WC-type NbN in P-6m2
functional: DFT (LDA)
volume: 10.5 Å3/atom
expt.: volume 10.44 Å³/atom (diffraction)

anatase-type zirconia
functional: MACE-MPA-0 (machine-learned potential)
softest optical mode frequency at q = 0 (negative if unstable): 113.1 cm-1